Simulation summary

Formula; Symmetry; Case; Functional; Remark; Result; experiment
Rh₄Ni₃PtGe₄; P-43m; P = 12 GPa; DFT-PBEsol; -; D(E) averaged from about 0.4 eV below to about 0.4 eV above E_F 0.421 states/eV per atom; -
hexagonal La₂O₃; -; +3% [1-100]/[0001] shear strain; DFT-r2SCAN; doubtful; hole conductivity effective mass (directional harmonic mean) 1.625 m_e; -
Ti₅S₄Se₆; Cm; ordering with Cm symmetry, 50% of pairs unlike; r²SCAN+D3(BJ); -; volume per atom 20.8 Å3/atom; -
Fe₂WCSn; P4/mmm; -1% biaxial strain parallel to (001); mBEEF; -; total magnetic moment per atom 0.75 μB per atom; -
RhSn₂; Cmce; +2% axial strain along [100] at fixed cross-section; DFT-PBEsol; -; "energy relative to the unstrained structure 4.530 meV/atom; σ_uniaxial (tensile > 0) 3.558 GPa"; -
Ti₂Fe₂Co₂AlGa; P-4m2; -; DFT-r2SCAN; -; bulk modulus B 210 GPa; -
Cr3Si-type Mo₃Si; -; -1.5% biaxial strain parallel to (001); DFT (LDA); doubtful; D(E) averaged from about 0.2 eV below to about 0.2 eV above E_F 0.493 states/eV per atom; -
SiCl₃; R-3; +1.5% [1-100]/[11-20] shear strain; HSE06+BSE; -; "E_B of the lowest-lying direct exciton 2.077 eV; photon energy of the first optically allowed exciton resonance 4.444 eV; real part of the complex refractive index at 589 nm with excitonic effects 1.755"; -
Ni₅Cu₇; Cmmm; -; DFT-r2SCAN; -; "D(E) averaged from about 0.4 eV below to about 0.4 eV above E_F 0.702 states/eV per atom; spin polarisation near the Fermi level -45.97 %; largest on-site spin moment 0.576 μB"; -
C₃H₆S; P2₁/c; P = 3 GPa; mTASK; doubtful; hole conductivity effective mass (directional harmonic mean) 2.515 m_e; -
SnCl₃Br; Pmn2₁; P = 1 GPa; PBEsol+D3(BJ); -; hole conductivity effective mass (directional harmonic mean) 1.874 m_e; -
MgZnSeTe; R3m; -; DFT-r2SCAN; -; lowest zone-center optical phonon frequency (negative if imaginary) 45.04 1/cm; -
Cs2PbO2; P-1; -; DFT-r2SCAN; -; "unit-cell parameter a 7.873 Å; unit-cell edge length b 8.144 Å; length of lattice vector c 10.96 Å; crystallographic density D_x 5.793 g/cc; nearest-neighbor distance averaged over all atoms 2.477 Å"; -
perovskite SrVO₃; -; uniaxially strained by +0.5% along [110]; CHGNet 0.3.0 (machine-learned potential); -; volume per atom 11.9 Å3/atom; unstrained SrVO3 (Pm-3m): volume = 11.32 Å³/atom (diffraction)
In₂Al₅P₃Sb₄; R3m; -; DFT (LDA); doubtful: it includes the strain energy of another functional's geometry; heat of formation -0.20 eV per atom; -
monoclinic ZrO₂; -; uniaxially strained by -1.5% along [001]; DFT-PBEsol; -; CBM effective mass 1.38 m_e; -
LaMnGe; P4/nmm; +2% axial strain along [001] at fixed cross-section; DFT-r2SCAN; doubtful: it relaxed to a cell whose proportions differ from the given one's by over 8%; "D(E) averaged from about 0.2 eV below to about 0.2 eV above E_F 0.497 states/eV per atom; spin polarisation near the Fermi level -62.25 %; largest on-site spin moment 4.089 μB; μ_orb of the most magnetic element 0.006 μB; energy relative to the unstrained structure 2.104 meV/atom; σ_uniaxial (tensile > 0) 1.403 GPa"; unstrained LaMnGe (P4/nmm): ordered moment = 3.58 μB (for Mn, 2 K, neutron powder diffraction)
As2O2Se; I4/mmm; -; MACE-MPA-0 (machine-learned potential); -; "c11 148.5 GPa; c12 127.0 GPa; c13 39.93 GPa; c33 116.4 GPa; c44 -2.49 GPa"; -
B₃AlNP₃; Amm2; -; DFT-HSE06; -; calculated min. direct gap 1.147 eV; -
CuAuNiSn₂; P3m1; cell parameters taken from CuAuAgSn₂; HISS; -; calculated E_g 0.00 eV; -
Hg₃S₂Se; P6₃mc; +3% biaxial strain parallel to (0001); DFT (LDA); -; volume per atom 26.6 Å3/atom; -
LaIrPtSi₂; P4/nmm; -; DFT-r2SCAN; -; "c33 243.7 GPa; c44 95.82 GPa; isotropic Poisson ratio (VRH) 0.276; longitudinal wave velocity of the polycrystalline aggregate 5.108 km s⁻¹; polycrystalline shear wave velocity 2.841 km s⁻¹; Debye temperature (elastic) 360.4 K"; -
CrNiSi; Pnma; parallel spins; DFT-PBEsol; -; volume per atom 11.5 Å3/atom; -
Pt₄Rh₂NiAl₇; C2/m; -; DFT-r2SCAN; -; d_avg (Pt site to first-shell neighbours) 2.754 Å; -
Fe2YO; Imma; -1.5% uniaxial strain along [010], other dimensions held; DFT-r2SCAN; -; "D(E) averaged from about 0.2 eV below to about 0.2 eV above E_F 0.633 states/eV per atom; spin polarisation near the Fermi level 21.79 %; largest on-site spin moment 2.160 μB"; -
LaAlTiO₅; C2/c; -1.5% biaxial strain parallel to (001); DFT-HSE06; -; "longest La–neighbour distance in the first coordination sphere 2.591 Å; out-of-plane strain ε_⊥ for the (001) orientation 0.955 %"; -
B-Ta₂O₅; -; uniaxially strained by -1.5% along [100]; DFT-HSE06; -; volume per atom 11.9 Å3/atom; unstrained Ta2O5 (Pmmm): volume = 12.73 Å³/atom (diffraction)
UNi2Ge2; I4/mmm; +1% biaxial strain in the (100) plane; DFT (LDA); -; total magnetic moment per atom 0.00 μB per atom; -
AgLaPt₂Al₂; P-3m1; -; DFT-HSE06; -; bulk modulus B 111 GPa; -
Ti₃Mo; I4/mmm; -; DFT-r2SCAN; -; volume per atom 16.4 Å3/atom; -
CaCdAs; C2/m; on the lattice of CaZnAs; DFT-r2SCAN; -; Debye temperature (elastic) 245.0 K; -
BeHg₃STe₃; Amm2; -; HSEsol; -; calculated E_g 0.40 eV; -